{"compound": "Gd6Ni16Ge7", "space_group": "Fm-3m", "method": "PBE+U", "cell length a [Å]": 12.03}
{"compound": "CoNiAl₂", "space_group": "P4/mmm", "system": "ε_biax = +3% in the (001) plane, all other strains zero", "method": "GGA-PBEsol", "DOS within ~0.2 eV of E_F [states/eV per atom]": 0.506, "mean Fermi speed [10⁵ m/s]": 4.538, "spin polarisation in the vicinity of the Fermi level [%]": 12.88, "largest local spin magnetic moment μ_spin [μ_B]": 0.500, "average in-plane normal stress (+ tensile, − compressive) [GPa]": 8.916}
{"compound": "4H-SnS₂", "method": "PBE+D3(BJ)", "relative energy vs. the Fd3̄m polymorph [meV per atom]": -3.99}
{"compound": "monoclinic ZrO₂", "space_group": "P2₁/c", "system": "+2% (001) biaxial strain", "method": "GGA-PBEsol", "remark": "doubtful", "hole conductivity effective mass (directional harmonic mean) [m₀]": 2.538}
{"compound": "NaBiS₂", "space_group": "R3̄m", "system": "at a pressure of 3 GPa", "method": "GW (G₀W₀@PBE)", "calculated band gap [eV]": 2.1, "lab value": "NaBiS2 (alloy, Fm-3m): band gap = 1.4 eV (nanostructure, optical absorption)"}
{"compound": "Ti₂CrMoAl₁₂", "space_group": "P4/mmm", "system": "ε_[100] = +2.25%, uniaxial", "method": "GGA-PBEsol", "c [Å]": 16.68, "D_calc [g cm⁻³]": 3.887, "average nearest-neighbor distance [Å]": 2.696, "shortest Mo–neighbor distance in the first coordination shell [Å]": 2.696, "longest Mo bond length in the first coordination shell [Å]": 2.872, "average transverse strain [%]": -0.622}
{"compound": "ordered GaSe₀.₂₅S₀.₇₅", "space_group": "P3m1", "system": "-1.6% (0001) biaxial strain", "method": "r²SCAN+D3(BJ)", "E(ε) − E(0) [meV per atom]": 5.558, "average in-plane normal stress (+ tensile, − compressive) [GPa]": -2.450}
{"compound": "CdSc₂S₄", "space_group": "I4̄", "method": "WC", "calculated lowest direct bandgap [eV]": 2.676, "lab value": "CdSc2S4 (spinel, Fd-3m): optical gap = 2.3 eV (optical absorption)"}
{"compound": "ordered InP₀.₅Sb₀.₅", "space_group": "P3m1", "system": "+1% (0001) biaxial strain", "method": "PBE+D3", "DOS within ~0.2 eV of E_F [states/eV per atom]": 0.051}
{"compound": "TaNb₃VN₅", "space_group": "R3m", "system": "at a pressure of 2 GPa", "method": "r²SCAN", "(V − V_0)/V_0 [%]": -0.641}
{"compound": "δ-HfN", "method": "PW91", "c44 [GPa]": 118.8, "Poisson's ratio ν_H in the Hill approximation": 0.257, "v_L (polycrystal) [km/s]": 5.937, "transverse wave speed c_T in a polycrystalline solid [km/s]": 3.395, "Θ_D (elastic) [K]": 494.6, "lab value": "C44 = 150 GPa (rock salt), Poisson's ratio = 0.28 (sound velocity), Debye temperature = 421 K (B1, calorimetric, computed per mole of metal atoms, not per mole of all atoms, low-temperature specific heat)"}
{"compound": "BaSrHf₂O₆", "space_group": "P4/mmm", "system": "at a pressure of 3 GPa", "method": "GGA-PBE", "calculated band gap [eV]": 3.7}